Calculated properties

monoclinic CaPt17S36 (calcium platinum sulfide) (space group #10) by HSE06+D3 -> theoretical band gap 1.00 eV
orthorhombic Ta29AsN50 (space group #38), spin-restricted by r2SCAN meta-GGA -> theoretical band gap 1.67 eV
rhombohedral TlGa3F12 (thallium gallium fluoride) (space group #166) by HSE06 hybrid DFT -> theoretical band gap 5.80 eV
Ca2Ag2Bi2Ge2(OH)2S7 (space group P21/m) by HSE06 hybrid DFT -> theoretical band gap 1.39 eV
Sc5Os2O12 (space group C2/m) by r2SCAN meta-GGA -> theoretical band gap 0.57 eV
MoTe (space group P63/m) by HSE06 hybrid DFT -> theoretical band gap 0.12 eV
monoclinic BeB2O4 (space group #9) by HSE06 hybrid DFT -> theoretical band gap 9.79 eV
tetragonal Cd4Te3S (space group #121) by r2SCAN meta-GGA -> theoretical band gap 1.11 eV
rhombohedral Sr2CuO2Cl (space group #166) by HSE06 hybrid DFT -> theoretical band gap 4.19 eV
monoclinic Ac3AlO6 (actinium aluminum oxide) (space group #14) by HSE06 hybrid DFT -> theoretical band gap 5.27 eV
orthorhombic Sr4SnSe2S3 (space group #44) by HSE06 hybrid DFT -> theoretical band gap 1.33 eV
cubic Ba3Ti2Nb2O12 (barium titanium niobium oxide) (space group #224) by HSE06 hybrid DFT -> theoretical band gap 3.11 eV
rhombohedral Li2BaMg6Ti6O20 (space group #148) by r²SCAN+U -> theoretical band gap 3.87 eV
cubic La2Pd3O9 (lanthanum palladium oxide) (space group #197) by HSE06 hybrid DFT -> theoretical band gap 2.90 eV
monoclinic Cu2Ga2Te3S (space group #5) by DD-r²SCANH with spin-orbit coupling -> theoretical band gap 1.27 eV
RbK3Cu4Se4 (space group P-3m1) by HSE06 hybrid DFT -> theoretical band gap 1.37 eV
monoclinic PdGa5Al3O14 (palladium gallium aluminum oxide) (space group #8) by DD-r²SCANH with spin-orbit coupling -> theoretical band gap 4.22 eV
monoclinic GaAl2Sb3 (gallium aluminum antimonide) (space group #9) by G0W0 with spin-orbit coupling -> theoretical band gap 1.55 eV
trigonal W12Te2Se11S11 (space group #157), start: r²SCAN by GW (G0W0@r²SCAN) -> theoretical band gap 1.06 eV
monoclinic BaSr7In4O12Cl4 (space group #8) by HSE06 hybrid DFT -> theoretical band gap 3.67 eV
orthorhombic Ba3Zr2S7 (barium zirconium sulfide) (space group #63) by HSE06 hybrid DFT -> theoretical band gap 1.48 eV [experiment: Ba3Zr2S7 (P42/mnm): band gap = 1.28 eV (single crystal, 295 K, photoluminescence peak)]
trigonal Mg3Si2Te6 (space group #163) by r²SCAN+rVV10 -> theoretical band gap 1.76 eV
orthorhombic AgHg2BS4 (space group #31) by HSE06 hybrid DFT -> theoretical band gap 1.64 eV
rhombohedral Ca4SnSe2S3 (space group #166) by DD-r²SCANH with spin-orbit coupling -> theoretical band gap 2.52 eV
monoclinic Rb3Sc3PoSe5 (space group #8) by r2SCAN meta-GGA -> theoretical band gap 1.55 eV
Co4IrPt4 (space group I4/mmm) by r2SCAN meta-GGA -> theoretical band gap 0.00 eV
Ga3W2S7 (space group P-6) by HSE06+D3 -> theoretical band gap 1.99 eV
BiNbO4 (space group P2/c) by G0W0 with spin-orbit coupling -> theoretical band gap 3.34 eV [experiment: BiNbO4 (phase not stated): band gap = 2.6 eV]
CsGa3Th3Te3 (space group P-31m) by r2SCAN meta-GGA -> theoretical band gap 0.00 eV
Ca8As2S5 (space group Cmc21) by HSE06 hybrid DFT -> theoretical band gap 1.52 eV
monoclinic CuAl3TeS4 (space group #5) by HSE06 hybrid DFT -> theoretical band gap 2.48 eV
rhombohedral MgVO2 (magnesium vanadium oxide) (space group #166) by HSEsol -> theoretical band gap 3.19 eV